With SCAN+rVV10, we obtain for ordered In0.5Al0.5S in P-1 a calculated lowest direct bandgap of 0.968 eV. Calculations on AlIn3Ge2S2 in C2 (on the lattice of AlIn3Si2S2) with GW (G0W0 from HSE06) yield a calculated lowest direct bandgap of 1.394 eV. Calculations on Na4Pt2S2TeSe in Cm with PBEsol yield a calculated lowest direct bandgap of 0.999 eV. With HSE06, we obtain for ordered Hg0.2Zn0.8Te in I-4m2 (+1.2% shear strain between [100] and [001]) a calculated lowest direct bandgap of 1.530 eV, an E_strain of 0.401 meV/atom and a shear stress of 0.355 GPa. Calculations on ScAl3N4 in Amm2 (+2% biaxial strain in the (010) plane) with GW (G0W0 from HSE06) yield a calculated lowest direct bandgap of 4.781 eV. Calculations on Sb2SSeTe in P2_1/m with GW (G0W0 from r2SCAN) yield a calculated lowest direct bandgap of 0.575 eV. With GLLB-SC, we obtain for In2AlN3 in P-3m1 (at 6 GPa) a calculated lowest direct bandgap of 2.378 eV. Calculations on CaAl2SeTe3 in P1 with HISS+SOC (remark: doubtful: the cells may differ in a second way, such as a distortion that only some of them made, so their differences needn't come from the stated change) yield a calculated lowest direct bandgap of 3.728 eV. With HSE06, we obtain for SnTiO3 in P2_1/m a calculated lowest direct bandgap of 3.208 eV. With WC, we obtain for NaLaTe2 in P-3m1 a calculated lowest direct bandgap of 1.849 eV. With PBEsol, we obtain for Rb2LiSbCl6 in Fm-3m a calculated lowest direct bandgap of 3.289 eV. In the lab, unstrained C (diamond, Fd-3m) shows a smallest direct gap of 7.3 eV (Γ25'v to Γ15c). Calculations on diamond (C) (+2.4% uniaxial strain along [111]) with HSE06 yield a calculated lowest direct bandgap of 6.370 eV. Calculations on BaMgSnSe4 in P4/nbm with HLE16 yield a calculated lowest direct bandgap of 2.330 eV. Calculations on Li4SrP2 in R-3m with r2SCAN yield a calculated lowest direct bandgap of 2.215 eV. Experimentally, Cd2ZnSe3 (alloy, P63mc) at ambient pressure has a band gap of 1.99 eV (295 K, photoluminescence). Calculations on Cd2ZnSe3 in I-4m2 (at 3 GPa) with HSE06 yield a calculated lowest direct bandgap of 1.827 eV. Calculations on RbKCa2As2 in P4mm with evGW0@PBEsol yield a calculated lowest direct bandgap of 2.395 eV.